DFT results

NaBiPb2O6 (C2/m); HSE06 hybrid DFT; volume: 16.9 A^3/atom
O1-nickel dioxide (#164), [0001] axis strained uniaxially by +1.5%; r2SCAN+D3(BJ); volume: 9.9 A^3/atom
Pd₂Fe₃Ni₂ (#160); GGA-PBEsol; volume: 12.2 A^3/atom
As₂S₂Se (#166), +1.5% biaxial strain parallel to (0001); DFT-LDA; reciprocal of the direction-averaged inverse hole effective mass: 0.563 m₀
Ag4InGaB2S8 (C2); HSE06 hybrid DFT; computed lowest direct band-gap energy E_dir: 2.651 eV
Zn₄SiGeO₈ (#12); r2SCAN meta-GGA; optical absorption threshold at 10 per micron: 4.455 eV; reflectance R at λ = 589 nm: 10.59 %; 589 nm refractive index: 1.965; imaginary part of the refractive index at 589 nm: 0.000; 193 nm refractive index: 2.154; imaginary part of the refractive index at 193 nm: 0.321
CaPd₃Ge (#74); HSE06 hybrid DFT (remark: doubtful: it relaxed to a cell whose proportions differ from the given one's by over 8%); DOS within ~0.2 eV of EF: 0.350 states/eV per atom
Cd2Hg2STe3 (P3m1); GGA-PBEsol; G_Hill: 12.91 GPa; VRH Young's modulus: 35.26 GPa; elastic tensor component C11: 60.68 GPa; elastic tensor component C12: 37.44 GPa; elastic tensor component C13: 30.60 GPa; elastic tensor component C33: 75.29 GPa
Hg₇O₃Cl₂ (#57); r2SCAN+D4; volume: 22.3 A^3/atom [measured: volume 22.02 Å³/atom (diffraction)]
NpFe2Si2 (I4/mmm), +1.5% biaxial strain in the (001) plane; SCAN+rVV10; total magnetic moment per atom: 0.46 Bohr magnetons per atom
PZO (PbZrO₃) (#148), [0001] axis strained uniaxially by +0.5%; GGA-PBEsol (remark: doubtful: it relaxed to a cell whose proportions differ from the given one's by over 8%); reciprocal of the direction-averaged inverse hole effective mass: 1.156 m₀; E_strain: -0.028 meV/atom; uniaxial stress (+ tensile, − compressive): 0.053 GPa
VPt₂S₆ (#148), ferromagnetic; PBEsol+SOC; DOS within ~0.4 eV of EF: 0.468 states/eV per atom; maximum spin magnetic moment on a single atom: 1.221 μB; largest orbital moment magnitude on any atom: 0.073 μB